Simulation summary

crystal; symmetry; case; method; computed VBM–CBM gap [eV]; experiment
InGaO2; R-3m; (11-20) surface, 7.5 Å film; LDA; 0.0; -
monoclinic Ta₂CrFeRu₂; No. 12; -; PBEsol+DMFT; 0.0; -
hexagonal TiPdIn; No. 189; -; r2SCAN+SOC; 0.0; -
orthorhombic LaSeCl; No. 62; -; r2SCAN+SOC; 1.6; -
tetragonal Sc₃AgIn₂ (1 1 0); No. 123; 9.5 Å film; LDA; 0.0; -
rhombohedral AuInSn₂ (112̄0); No. 160; 4.3 Å film; r2SCAN; 0.0; -
orthorhombic In₃PAs₂ (1 0 0); No. 44; 4.3 Å film; HSE06; 2.3; bulk In3PAs2 (alloy, F-43m): band gap = 0.7 eV (0 K, transmission edge and photoluminescence)
monoclinic Pb₅SSe₂Te₂ (0 1 0); No. 12; 8.8 Å film; HSE06; 1.6; -
monoclinic Tl₄ZnHgSn₂S₈; No. 3; -; DD-RSH-CAM; 2.7; -
hexagonal Mg₃La₃Pt₂Pd (101̄0); No. 189; 19.8 Å film; HSE06; 0.0; -
Zr2WPdSi4; Pm; -; PBEsol; 0.0; -
orthorhombic TiCoSn (0 1 0); No. 62; 8.1 Å film; r2SCAN; 0.0; -
monoclinic Ca₃Sc₂HfAs₆; No. 12; -; HISS; 0.0; -
rhombohedral Fr₂HCl (112̄0); No. 166; 14.2 Å film; GAM; 2.3; -
ScNiAl2; Cmcm; (001) surface, 16.6 Å film; HSE06; 0.0; -
RhZn2Ga; P63/mmc; (0001) surface, 4.0 Å film; HSE06; 0.0; -
triclinic Cd₅HgS₂Se₄; No. 1; -; HSE06; 1.4; -
monoclinic HgZn₂SSe₂; No. 8; -; HSE06; 1.4; -
monoclinic K₂MgGeS₄ (1 0 0); No. 5; 3.5 Å film; r2SCAN+D3(BJ); 2.6; -
monoclinic ScSbSeTe₂; No. 12; two-dimensional structure, 1 layer; HSE06+D3; 1.6; -
monoclinic MgSc₂Br₆; No. 12; two-dimensional structure, 3 layers; LDA; 0.0; -
Y3AlN; Pm-3m; -; TPSS; 0.0; -
tetragonal Sc₄ZrCu₅ (1 0 1); No. 123; 12.6 Å film; HSE06; 0.0; -
Sr₂MgZn; -; (110) slab, about 14 Å thick (on the ordered crystal's own axes); vdW-DF3-opt1; 0.0; -
tetragonal PoGa₂Se₄ (1 0 0); No. 87; 11.3 Å film; PBEsol; 0.8; -
tetragonal Ba₂Ni₃PdP₈; No. 115; -; PBEsol+DMFT; 0.0; -
hexagonal AcAt₃ (0001); No. 176; 9.8 Å film; sX-LDA; 3.3; -
cubic V₁₂AsP₃; No. 202; -; mBEEF; 0.0; -
trigonal strontium metatantalate (112̄0); No. 162; 10.6 Å film; TM; 4.2; bulk SrTa2O6 (Pnma): band gap = 4.4 eV (powder, diffuse-reflection absorption spectroscopy)
orthorhombic Zr₃AlN; No. 63; -; PBEsol; 0.0; -
tetragonal Ta₃Nb₄; No. 139; -; HSE12s; 0.0; -
rhombohedral cesium calcium iodide (101̄0); No. 167; 10.0 Å film; HISS; 5.2; -